{"formula": "tetragonal InLiO", "sg": "P4/mmm", "case": "+4.5% biaxial strain in the (110) plane", "xc": "WC", "calculated band gap Eg [eV]": 0.00}
{"formula": "trigonal Cs4IrPtF12", "sg": "P-3m1", "xc": "SevenNet-l3i5 (machine-learned potential)", "elastic stiffness c44 [GPa]": 3.82}
{"formula": "Pb2HfTiO6", "sg": "Amm2", "xc": "PBE", "remark": "doubtful", "atomic volume [A^3/atom]": 13.9}
{"formula": "monoclinic ordered Ge0.75Sn0.25", "sg": "P21/m", "case": "+0.8% biaxial strain in the (001) plane", "xc": "LDA", "mean density of states in a window of roughly ±0.2 eV centred on EF [states/eV per atom]": 0.097, "strain energy [meV per atom]": 1.272, "average in-plane stress (σxx + σyy)/2 (tensile > 0) [GPa]": 1.026}
{"formula": "YInAl2O6", "sg": "P-3m1", "xc": "r2SCAN", "remark": "doubtful: it includes the strain energy of another functional's geometry", "E_form [eV per atom]": -3.01}
{"formula": "1T-TiTe2", "case": "+1% biaxial strain in the (0001) plane", "xc": "LDA", "remark": "without LO-TO splitting", "highest phonon wavenumber at q = 0 (without LO–TO splitting) [cm^-1]": 276}
{"formula": "cubic FeAu7", "sg": "Fm-3m", "xc": "PET-OMat-S (machine-learned potential)", "remark": "not the ground state", "E_form [eV per atom]": 0.09}
{"formula": "rhombohedral Y2In3N5", "sg": "R-3m", "xc": "AM05", "E_form [eV per atom]": -0.75}
{"formula": "orthorhombic CsPbI2Br", "sg": "Pmmm", "case": "started as P21/m", "xc": "SCAN", "remark": "doubtful: it includes the strain energy of another functional's geometry", "total energy with respect to the Pmmm structure [meV per atom]": -0.11}
{"formula": "monoclinic Sc2O3", "sg": "C2/m", "case": "-1.2% uniaxial strain along [001]", "xc": "PBEsol", "atomic volume [A^3/atom]": 11.8, "measured": "unstrained Sc2O3 (Ia-3): volume 11.80 Å³/atom (diffraction)"}
{"formula": "ZrReS4", "sg": "P-6m2", "xc": "PBE+D3(BJ)", "ρ [g/cm^3]": 5.797, "mean nearest-neighbour distance [Å]": 2.475, "cell parameter a [Å]": 3.379, "lattice constant c [Å]": 11.75, "mean Zr-site bond distance (CN = 6) [Å]": 2.535}
{"formula": "cubic MoNi2Sn", "sg": "Fm-3m", "xc": "MACE-MPA-0 (machine-learned potential)", "remark": "without LO-TO splitting", "highest phonon wavenumber at q = 0 (without LO–TO splitting) [cm^-1]": 179}
{"formula": "monoclinic Ga6PAs2Sb3", "sg": "Pm", "case": "+1.5% uniaxial strain along [001]", "xc": "PBE", "strain energy [meV per atom]": 1.500, "longitudinal stress in uniaxial tension (+) or compression (−) [GPa]": 1.306}
{"formula": "A15 V3Ga", "xc": "RPBE", "total magnetic moment per atom [μB per atom]": 0.14}
{"formula": "trigonal Sn2PbSi", "sg": "P3m1", "xc": "r²SCAN+rVV10", "mean density of states in a window of roughly ±0.2 eV centred on EF [states/eV per atom]": 0.142}
{"formula": "monoclinic SnGeSi6O16", "sg": "C2", "case": "-2% biaxial strain in the (010) plane", "xc": "PBEsol", "longest O bond length in the first coordination shell [Å]": 1.768, "perpendicular strain ε⊥ along the (010) normal [%]": 0.311}
{"formula": "InAlN2", "sg": "P3m1", "case": "+1.6% biaxial strain in the (0001) plane, other dimensions held", "xc": "CHGNet 0.3.0+D3(BJ) (machine-learned potential)", "lowest zone-center optical phonon frequency (negative if imaginary) [cm^-1]": 123.8}
{"formula": "monoclinic RuCo3Si8", "sg": "C2/m", "case": "at 10 GPa", "xc": "PBE", "mean density of states in a window of roughly ±0.4 eV centred on EF [states/eV per atom]": 0.393}
{"formula": "cubic ordered K2Se0.25S0.75", "sg": "Pm-3m", "xc": "PBE+D3(BJ)", "lowest zone-center optical phonon frequency (negative if imaginary) [cm^-1]": 74.49}
{"formula": "tetragonal CaCoNiAs2", "sg": "I-4m2", "xc": "AM05", "total magnetic moment per atom [μB per atom]": 0.17}
{"formula": "WMn", "sg": "R-3m", "xc": "MACE-MPA-0 (machine-learned potential)", "remark": "not the ground state", "atomic volume [A^3/atom]": 14.4}
{"formula": "orthorhombic SnGeSi2O8", "sg": "Immm", "xc": "PBE+U", "hole effective mass mh* harmonically averaged over directions [m_0]": 1.404}
{"formula": "CsCl-type MgSc", "case": "+2% uniaxial strain along [110], other dimensions held", "xc": "LDA", "calculated band gap Eg [eV]": 0.00}
{"formula": "SiGe", "sg": "Ama2", "xc": "PET-MAD-S 1.6 (machine-learned potential)", "atomic volume [A^3/atom]": 21.4}